Simulation summary

| compound | symmetry | experiment | functional | remark | result |
|---|---|---|---|---|---|
| shandite Co3S2Sn2 | - | ordered moment = 0.32 μB (rhombohedral shandite-type, kagome Co layers, single crystal, for Co, 2 K, bulk magnetization) | PBE0 | - | spin moment of Co 1.28 μB |
| spinel tricobalt tetrasulfide | - | - | LAK | - | spin moment of Co 2.34 μB |
| cubic Laves phase Co2Ta | - | - | HSE06+D3 | - | spin moment of Co 1.88 μB |
| CdI2-type cobalt bromide | - | ordered moment = 2.86 μB (for Co, 4.2 K) | DFT (PBE) | - | spin moment of Co 2.43 μB |
| cobalt phosphorus trisulfide | C2/m | ordered moment = 3.4 μB (monoclinic layered van der Waals, for Co, neutron diffraction) | rev-vdW-DF2 | - | spin moment of Co 0.00 μB |
| Co2TiSi | Fm-3m | - | vdW-DF-cx | - | spin moment of Co 0.99 μB; spin moment of Ti 0.01 μB |
| CdCl2-type cobalt(II) chloride | - | ordered moment = 3 μB (for Co, neutron diffraction) | revPBE | it relaxed far from the starting structure | spin moment of Co 2.54 μB |
| L21 Co2FeSi | - | ordered moment = 1.2 μB (L2_1 full Heusler, for Co, 300 K, XMCD at L2), ordered moment = 2.6 μB (L2_1 full Heusler, for Fe, 300 K, XMCD at L2) | DFT (r2SCAN) | - | spin moment of Co 1.54 μB; spin moment of Fe 3.10 μB |
| Co2O5Sr2 | Ima2 | ordered moment = 3.12 μB (for Co, give or take 0.13, the larger of two, on the octahedral site, at 10 K, by neutron diffraction, on a powder) | PBE0 | - | spin moment of Co 2.92 μB; spin moment of O 0.29 μB |
| spinel cobalt chromite | Fd-3m | - | DFT (PBEsol) | - | spin moment of Co 2.16 μB |
| rubidium cobalt fluoride | Pm-3m | RbCoF3 (phase not stated): ordered moment = 3 μB (for Co, 4.2 K) | rVV10 | - | spin moment of Co 2.50 μB |
| α-cobalt | P6_3/mmc | ordered moment = 1.72 μB (for Co, 0 K, neutron diffraction) | rVV10 | - | spin moment of Co 1.66 μB |